Computed values

We ran DFT (r2SCAN) on Sn3Si7C2 [Cm] and found that its density of states within about 0.4 eV of the Fermi level is 0.226 states/eV per atom. When Ag substituting for Au in MnAu2 [I4/mmm] (1 in 18) is calculated with DFT (r2SCAN), the density of states within about 0.4 eV of the Fermi level is 0.327 states/eV per atom, the spin polarisation near the Fermi level is -9.60 %, the net spin moment of the cell is 38.03 μB and the largest spin moment on one atom is 4.169 μB. When the cesium titanium bromide CsTiBr₃ [P6₃/mmc] is calculated with DFT (LDA), the density of states within about 0.4 eV of the Fermi level is 0.564 states/eV per atom, the spin polarisation near the Fermi level is 62.12 % and the largest spin moment on one atom is 0.982 μB. We ran PW91 on the barium titanium telluride BaTiTe₃ [P6₃/mmc] and found that its density of states within about 0.4 eV of the Fermi level is 0.486 states/eV per atom. We ran PBE+D3(BJ) on Ge-site In (next to 6 S) in GeSSe [P-3m1] (1 in 8) (remark: doubtful) and found that its density of states within about 0.4 eV of the Fermi level is 0.292 states/eV per atom. We ran DFT (LDA) on a neutral missing Al atom (site 1 of 3) in D023 zirconium trialuminide (40-atom cell) and found that its density of states within about 0.4 eV of the Fermi level is 0.329 states/eV per atom. We ran DFT (r2SCAN) on the tantalum niobium vanadium nitride Ta₄NbVN₆ [P3] and found that its density of states within about 0.4 eV of the Fermi level is 0.165 states/eV per atom and its energy of mixing from Ta5VN6 and Nb5VN6 in the P-6 structure is -3.117 meV/atom. When NbCo₂Al intermetallic [P4/mmm] is calculated with rSCAN, the density of states within about 0.4 eV of the Fermi level is 0.695 states/eV per atom. We ran DFT (LDA) on neutral antisite Mo on the W sublattice in ordered W₀.₅Mo₀.₅N [P6₃/mmc] (32-atom cell) (remark: doubtful: the average over energy may be far from the value at the Fermi level itself, and can even change the other way) and found that its density of states within about 0.4 eV of the Fermi level is 0.389 states/eV per atom. When CoGe₃Ni₂Si₃ [Imm2] is calculated with DFT-PBE, the density of states within about 0.4 eV of the Fermi level is 0.288 states/eV per atom and the energy of mixing from CoNi2Si6 and CoNi2Ge6 in the Immm structure is 47.00 meV/atom. When ScTa₃Re₂ intermetallic [Imm2] is calculated with DFT (r2SCAN), the density of states within about 0.4 eV of the Fermi level is 0.408 states/eV per atom. When P substituting for C in NbSiC2 [P-4m2] (1 in 16) is calculated with DFT-PBEsol, the density of states within about 0.4 eV of the Fermi level is 0.487 states/eV per atom. When BaZn2P2 [I4/mmm] is calculated with DFT-PBEsol, the density of states within about 0.4 eV of the Fermi level is 0.091 states/eV per atom. We ran optB88-vdW on the tantalum tin selenide TaSnSe₄ [P-3m1] and found that its density of states within about 0.4 eV of the Fermi level is 0.327 states/eV per atom. When CGeSi₂ [P-4m2] is calculated with DFT-PBEsol, the density of states within about 0.4 eV of the Fermi level is 0.196 states/eV per atom. We ran DFT-PBEsol on neutral antisite Ta on the Ti sublattice in titanium tantalum carbide TiTaC₂ [R-3m] (28-atom cell) and found that its density of states within about 0.4 eV of the Fermi level is 0.294 states/eV per atom. When TiTaSi4 [C2/m] is calculated with optB88-vdW, the density of states within about 0.4 eV of the Fermi level is 0.405 states/eV per atom. When Mo3ReS5Te3 [Pm] is calculated with DFT (r2SCAN) (remark: doubtful), the density of states within about 0.4 eV of the Fermi level is 0.318 states/eV per atom. We ran DFT-PBE on a neutral O vacancy (site 1 of 4) in W2RuIrO8 [Cmm2] (24-atom cell) (remark: doubtful) and found that its density of states within about 0.4 eV of the Fermi level is 0.378 states/eV per atom. When the scandium iron germanide ScFeGe [P31m] is calculated with rev-vdW-DF2, the density of states within about 0.4 eV of the Fermi level is 0.999 states/eV per atom, the spin polarisation near the Fermi level is -46.08 % and the largest spin moment on one atom is 1.794 μB. As measured, ScFeGe (P-62m) has an ordered moment of 0.53 μB (for Fe, at 4 K, by neutron diffraction, on a single crystal). When a neutral missing Si atom (next to 4 Hf and 4 Si) in ZrSi2-type hafnium disilicide (30-atom cell) is calculated with optB88-vdW, the density of states within about 0.4 eV of the Fermi level is 0.255 states/eV per atom. When a neutral Ni vacancy in NiO [Fm-3m] (32-atom cell) is calculated with DFT-PBE (remark: doubtful), the density of states within about 0.4 eV of the Fermi level is 0.928 states/eV per atom, the net spin moment of the cell is 0.088 μB, the largest spin moment on one atom is 0.118 μB and the spin polarisation near the Fermi level is -5.46 %. When bcc gold is calculated with WC, the density of states within about 0.4 eV of the Fermi level is 0.288 states/eV per atom. We ran LAK on neutral antisite Nb on the Ta sublattice (site 3 of 3) in tantalum niobium nitride Ta₅NbN₃ [Cm] (27-atom cell) and found that its density of states within about 0.4 eV of the Fermi level is 0.335 states/eV per atom. When the yttrium scandium boride YSc₃B₈ [P6/mmm] is calculated with DFT (LDA), the density of states within about 0.4 eV of the Fermi level is 0.315 states/eV per atom. We ran rev-vdW-DF2 on neutral antisite Mo on the Se sublattice (site 1 of 3) in MoNbSSe₃ [P3m1] (24-atom cell) and found that its density of states within about 0.4 eV of the Fermi level is 0.513 states/eV per atom. When NbS₆Se₂Ta₂W [Pm] is calculated with PBE+D3(BJ), the density of states within about 0.4 eV of the Fermi level is 0.526 states/eV per atom and the energy of mixing from WTaS3Se and NbTaS3Se in the Pm structure is 3.781 meV/atom. When the barium tantalum oxide BaTaO₃ [Pm-3m] is calculated with SCAN, the density of states within about 0.4 eV of the Fermi level is 0.234 states/eV per atom. When the zirconium titanium silicide Zr₃Ti₂Si₃ [P6₃/mcm] is calculated with DFT-PBEsol, the density of states within about 0.4 eV of the Fermi level is 0.580 states/eV per atom. We ran revTPSS on ordered TaW₀.₅Mo₀.₅C₂ [Amm2] and found that its density of states within about 0.4 eV of the Fermi level is 0.534 states/eV per atom. We ran PBE+D3(BJ) on a neutral missing S atom (next to 3 Ta) in iron tantalum sulfide FeTaS₄ [P-6m2] (24-atom cell) and found that its density of states within about 0.4 eV of the Fermi level is 0.520 states/eV per atom, its spin polarisation near the Fermi level is -12.20 %, its net spin moment of the cell is 5.435 μB and its largest spin moment on one atom is 1.447 μB. We ran DFT (r2SCAN) on AgCuAl₂ intermetallic [Pmmm] and found that its density of states within about 0.4 eV of the Fermi level is 0.297 states/eV per atom.